{"compound": "orthorhombic CuPtNi2Al2", "space_group": "Amm2", "system": "+0.8% strain applied along the [001] axis", "method": "GGA-PBEsol", "mean atomic volume [Å3/atom]": 12.4}
{"compound": "monoclinic ordered Ta1.5Nb0.5O5", "space_group": "Cm", "system": "(001) in-plane biaxial strain of +1.6%", "method": "HSE", "mean atomic volume [Å3/atom]": 14.0}
{"compound": "orthorhombic Al5NPAs3", "space_group": "Imm2", "method": "GFN1-xTB (tight binding)", "mean atomic volume [Å3/atom]": 19.2}
{"compound": "PdAgSn4", "space_group": "P4/mmm", "method": "r2SCAN+SOC", "mean atomic volume [Å3/atom]": 24.0}
{"compound": "orthorhombic TlNa4Cl5", "space_group": "Immm", "method": "vdW-DF-cx", "mean atomic volume [Å3/atom]": 25.2}
{"compound": "Sn6H18F2N2Pd", "space_group": "C2/m", "method": "r2SCAN+rVV10+SOC", "mean atomic volume [Å3/atom]": 15.2}
{"compound": "GaSnBi", "space_group": "I4mm", "system": "+0.5% biaxial strain in the (100) plane", "method": "r²SCAN", "mean atomic volume [Å3/atom]": 25.9}
{"compound": "monoclinic Ti8CdCu3", "space_group": "C2/m", "system": "-1.2% strain applied along the [001] axis", "method": "r²SCAN", "mean atomic volume [Å3/atom]": 16.0}
{"compound": "BaSrZr2O6", "space_group": "P4/mmm", "method": "PET-OMAD-S (machine-learned potential)", "mean atomic volume [Å3/atom]": 14.3}
{"compound": "orthorhombic Ni2AgCu5", "space_group": "Pmm2", "method": "HISS", "mean atomic volume [Å3/atom]": 12.2}
{"compound": "VGe2", "space_group": "I4/mmm", "method": "r2SCAN+SOC", "mean atomic volume [Å3/atom]": 14.5}
{"compound": "HfRhSn", "space_group": "Pnma", "method": "r²SCAN", "mean atomic volume [Å3/atom]": 19.1}
{"compound": "tetragonal SnTe3", "space_group": "P4/nmm", "system": "P4/nmm starting geometry", "method": "BEEF-vdW", "mean atomic volume [Å3/atom]": 33.8}
{"compound": "triclinic C10H8N2O2Se", "space_group": "P-1", "method": "SevenNet-l3i5+D3(BJ) (machine-learned potential)", "mean atomic volume [Å3/atom]": 10.4}
{"compound": "orthorhombic ordered Cs2AgP0.5As0.5", "space_group": "Amm2", "system": "(100) in-plane biaxial strain of -0.8%", "method": "r²SCAN", "mean atomic volume [Å3/atom]": 35.8}
{"compound": "monoclinic SrTiN2O8", "space_group": "C2/c", "method": "GGA-PBEsol", "mean atomic volume [Å3/atom]": 11.4}
{"compound": "tetragonal LiSr4TaNb2O12", "space_group": "I4/mmm", "method": "MACE-MPA-0 (machine-learned potential)", "mean atomic volume [Å3/atom]": 13.5}
{"compound": "rhombohedral MgNiSn2O6", "space_group": "R3", "system": "antiferromagnetic order between adjacent (0001) planes", "method": "r²SCAN", "mean atomic volume [Å3/atom]": 11.2}
{"compound": "CsCl-type SrO", "system": "pressure: 20 GPa", "experimental value": "SrO (Fm-3m) at ambient pressure: volume = 17.19 Å³/atom (298 K, diffraction)", "method": "rigid-ion Morse (force field)", "mean atomic volume [Å3/atom]": 12.8}
{"compound": "Ti2ZrMoSe8", "space_group": "C2/m", "method": "r2SCAN+rVV10", "mean atomic volume [Å3/atom]": 22.8}
{"compound": "Ca2Pb2SbPAs2", "space_group": "P1", "method": "r²SCAN", "mean atomic volume [Å3/atom]": 31.4}
{"compound": "rhombohedral Lu6MoO12", "method": "GGA-PBEsol", "mean atomic volume [Å3/atom]": 12.6}
{"compound": "monoclinic Y7In2Se3", "space_group": "C2/m", "system": "(001) in-plane biaxial strain of +3%", "method": "PET-OMAD-S (machine-learned potential)", "mean atomic volume [Å3/atom]": 27.0}
{"compound": "orthorhombic ordered LaCuAl0.5In0.5Ga2", "space_group": "Pmm2", "system": "(100) in-plane biaxial strain of +0.75%", "method": "MACE-MPA-0 (machine-learned potential)", "mean atomic volume [Å3/atom]": 20.5}
{"compound": "BaMoO4", "space_group": "I41/amd", "experimental value": "BaMoO4 (I41/a): volume = 16.67 Å³/atom (298 K, diffraction)", "method": "r2SCAN-L", "mean atomic volume [Å3/atom]": 19.0}
{"compound": "monoclinic Sr2MgPb3", "space_group": "Cm", "method": "r²SCAN", "mean atomic volume [Å3/atom]": 32.5}
{"compound": "rhombohedral TiWCo9Cu", "space_group": "R3m", "system": "+0.75% strain applied along the [1-100] axis", "method": "PET-OMat-S (machine-learned potential)", "mean atomic volume [Å3/atom]": 11.5}
{"compound": "tetragonal Ba2PdLi3Ga4", "space_group": "P-4m2", "method": "GGA-PBEsol", "mean atomic volume [Å3/atom]": 22.3}
{"compound": "C3H3BrN2S3", "space_group": "P21/m", "system": "-0.5% biaxial strain in the (001) plane", "method": "r2SCAN+D3(BJ)", "mean atomic volume [Å3/atom]": 16.2}
{"compound": "CaZn2O3", "space_group": "Immm", "system": "at 5 GPa", "method": "GGA-PBEsol", "mean atomic volume [Å3/atom]": 11.1}
{"compound": "rhombohedral Cu2CrCl6", "space_group": "R3", "method": "r2SCAN+rVV10", "remark": "doubtful", "mean atomic volume [Å3/atom]": 21.1}
{"compound": "tetragonal MgSc2Fe", "space_group": "P4/mmm", "system": "(001) in-plane biaxial strain of +2%", "method": "r²SCAN", "mean atomic volume [Å3/atom]": 19.6}